rhombohedral ordered In0.8Ga0.2Sb (R3m, #160) was studied in PBEsol, where its V/N equals 33.4 Å3/atom.
Within LDA, Fe4CoPtNi2 (P4mm) is found to have a DOS within ~0.2 eV of E_F of 1.178 states/eV per atom, a spin polarization ratio near the Fermi energy of -74.04 % and a highest spin magnetic moment among all atomic sites of 2.786 μB.
Within MACE-MPA-0 (machine-learned potential), tetragonal Zr2MoN3 (I4/mmm, #139) is found to have an elastic stiffness coefficient c44 of 67.02 GPa, a maximum phonon frequency at Γ (simulation cell) of 497.7 1/cm, a Voigt-Reuss-Hill Poisson ratio ν_VRH of 0.332, a polycrystalline P-wave velocity of 7.303 km s⁻¹, a polycrystalline shear wave velocity of 3.659 km s⁻¹ and a Debye temperature (elastic) of 538.5 K.
pyrochlore Y2Mn2O7 (collinear AFM, moments changing sign from one (001) plane to the next) was studied in LDA+U, where its magnetic moment equals 0.00 μB per atom. In experiments on Y2Mn2O7 (Fd-3m), the saturation moment per atom is 0.4818 μB (powder, 5 K, magnetization versus field).
monoclinic MgZnSi2O6 (Cm, #8) (biaxially strained by +1.5% in the (100) plane, cell otherwise fixed) was studied in rigid-ion Morse (force field), where its total energy per atom referenced to zero strain equals 5.879 meV/atom and its average in-plane stress (tensile positive) equals 5.988 GPa.
Within PBE+U, orthorhombic Na2Ni2F7 (Imma, #74) is found to have a magnetic moment of 0.09 μB per atom.
Within r2SCAN, monoclinic W2TiRuO8 (Pm, #6) (+1% isotropic strain within the (001) plane) is found to have a DOS within ~0.4 eV of E_F of 0.378 states/eV per atom.
Within SevenNet-l3i5 (machine-learned potential), trigonal Pb2MgS2Se (P-3m1, #164) is found to have a V/N of 24.9 Å3/atom.
WMoS2Se2 (Pm) (+1.5% biaxial strain in the (001) plane) was studied in GFN1-xTB (tight binding) (remark: doubtful: it relaxed to a cell whose proportions differ from the given one's by over 8%), where its hole effective mass (harmonic mean over directions) equals 0.842 m_0, its total energy per atom referenced to zero strain equals 4.827 meV/atom and its average in-plane stress (tensile positive) equals 2.782 GPa.
L12 Pt3Sn was studied in PBEsol, where its DOS within ~0.2 eV of E_F equals 0.296 states/eV per atom, its average Fermi velocity equals 3.160 10⁵ m/s, its Hill-averaged shear modulus G_H equals 69.36 GPa, its Young's modulus E in the Hill approximation equals 189.2 GPa, its elastic stiffness coefficient c11 equals 307.1 GPa and its elastic stiffness coefficient c12 equals 193.5 GPa.
trigonal Na6S5O (P3, #143) was studied in PBEsol (remark: doubtful), where its hole effective mass (harmonic mean over directions) equals 2.311 m_0.
tetragonal ZrVC2 (P4/mmm, #123) was studied in AM05, where its DOS within ~0.2 eV of E_F equals 0.464 states/eV per atom and its average Fermi velocity equals 4.154 10⁵ m/s.
Within WC, Zr2TaN3 (P-3m1) is found to have a DOS within ~0.2 eV of E_F of 0.358 states/eV per atom.
Rb4SnS4 (P-43m) (on the lattice of Cs4SnS4) was studied in PET-MAD-S 1.6 (machine-learned potential), where its compression modulus equals 6 GPa.
L21 Ni2ZnGe was studied in r2SCAN, where its V/N equals 11.8 Å3/atom.
trigonal Hf3TiNb2N6 (P-3m1, #164) (biaxially strained by +1.5% in the (0001) plane, cell otherwise fixed) was studied in r2SCAN, where its mean nearest-neighbour distance equals 2.231 Å, its minimum first-shell distance around N equals 2.217 Å and its distance from N to its farthest first-shell neighbor equals 2.287 Å.
TlReS4 (I41/amd) (at 3 GPa) was studied in PET-OMAD-S (machine-learned potential), where its V/N equals 25.4 Å3/atom.
orthorhombic TiSi (Cmmm, #65) (-1.6% isotropic strain within the (010) plane) was studied in AM05, where its V/N equals 13.8 Å3/atom.
orthorhombic LiEuIr (Pnma, #62) was studied in PBE+U, where its magnetic moment equals 2.31 μB per atom.
Sr5Ni14B10 (Fmmm) was studied in PBE, where its magnetic moment equals 0.00 μB per atom.
Within PBE, SnSiGe2 (C2/m) (-1% biaxial strain in the (001) plane) is found to have a V/N of 25.3 Å3/atom.
Within PBEsol, TiSn2HfO8 (P-1) (remark: without LO-TO splitting) is found to have a highest-frequency Γ mode without LO–TO splitting of 764 1/cm.
Within PBEsol, tetragonal SnNbGe2 (P-4m2, #115) is found to have a V/N of 26.9 Å3/atom.
Within PBE, purple plague (AuAl2) (uniaxial strain ε = -1.6% along [001]) is found to have a ρ of 7.524 g/cc, a mean nearest-neighbour distance of 2.620 Å, a minimum first-shell distance around Al of 2.620 Å, a distance from Al to its farthest first-shell neighbor of 2.620 Å and an average Poisson strain of 0.640 %. As measured, unstrained AuAl2 (fcc, Fm-3m) has a density of 7.71 g/cm³ (X-ray density from lattice constant).